Calculated properties

- WSSe (P-3m1), +2% biaxial strain in the (0001) plane: PBE calculated band gap Eg 0.2 eV [expt.: WSSe (P3m1): optical gap 1.9 eV (film, 1 layer, 0 K, photoluminescence)]
- Li2HfWO6 (C2), ε = +1.6% along [001], all other strain components zero: HSE06@PBE calculated band gap Eg 5.3 eV
- ordered Sc0.5Al0.5N (P3m1), P = 8 GPa: rSCAN calculated band gap Eg 3.7 eV
- Li2ZnTiH8 (P-1), -3% uniaxial strain along [001]: PBE calculated band gap Eg 1.2 eV